[OFR2] intermetallic Al₂Cu [C2/m, monoclinic]: theoretical band gap = 0.0 eV; vs measured: Al2Cu (Al2Cu type, I4/mcm): band gap = 0 eV (a metal, no gap)
[DFT-r2SCAN] MgLuAlO4 [Imma], +2% uniaxial strain along [010], other dimensions held: lowest optical phonon at the zone centre (negative if imaginary) = 75.51 cm⁻¹, mean electronic relative permittivity = 3.347, long-wavelength refractive index (mean over directions) = 1.829
[SevenNet-0 (machine-learned potential)] TiGe₂ (titanium digermanide) [P6₂22, hexagonal]: volume = 16 Å³ per atom; vs measured: TiGe2 (Fddd): volume = 15.97 Å³/atom (diffraction)
[r2SCAN+rVV10] ordered W₀.₂₅Mo₀.₇₅Te₂ [Imm2, orthorhombic]: theoretical band gap = 0.9 eV